First-principles data

Measurements on ZnSe (P63mc) find a volume of 22.39 Å³/atom (diffraction). wurtzite zinc selenide (P63mc, No. 186) was studied in PET-OMat-S+D3(BJ) (machine-learned potential), where its atomic volume equals 22.7 Å3/atom.
Within r2SCAN+D3(BJ), BiSbSe2Te (R3m, No. 160) is found to have an atomic volume of 29.7 Å3/atom.
As measured, AgZr2 (I4/mmm) has a volume of 21.08 Å³/atom (diffraction). AgZr2 (I4/mmm, No. 139) was studied in DFT (PBE), where its atomic volume equals 21.5 Å3/atom.
Within MACE-MPA-0+D3(BJ) (machine-learned potential), Sc2GeSiO7 (Cm) is found to have an atomic volume of 12.1 Å3/atom.
Measurements on LaSe (Fm-3m) find a volume of 27.60 Å³/atom (diffraction). Within r2SCAN+D3(BJ), rock-salt LaSe (Fm-3m) is found to have an atomic volume of 28.0 Å3/atom.
Within PET-OMat-S (machine-learned potential), NbCo3 (P63/mmc, No. 194) is found to have an atomic volume of 12.1 Å3/atom.
LiBiI4 (Imma, No. 74) was studied in DFT (r2SCAN), where its atomic volume equals 39.2 Å3/atom.
Nb5W3C8 (I4/mmm, No. 139) was studied in DFT (PBEsol), where its atomic volume equals 10.7 Å3/atom.
Experiment gives HfGeO4 (I41/a) a volume of 10.34 Å³/atom (diffraction). Within MACE-MPA-0+D3(BJ) (machine-learned potential), HfGeO4 (hafnium germanate) (F-43m, No. 216) is found to have an atomic volume of 25.4 Å3/atom.
Within PET-MAD-S 1.6 (machine-learned potential), SnSi3Ge4 (Amm2, No. 38) is found to have an atomic volume of 23.1 Å3/atom.
In the lab, InP (F-43m) shows a volume of 25.27 Å³/atom (diffraction). Within SevenNet-0+D3(BJ) (machine-learned potential), zinc-blende InP (F-43m) is found to have an atomic volume of 25.5 Å3/atom.
As measured, Hf2Cu (I4/mmm) has a volume of 18.64 Å³/atom (diffraction). Within SevenNet-l3i5 (machine-learned potential), C11b Hf2Cu is found to have an atomic volume of 18.7 Å3/atom.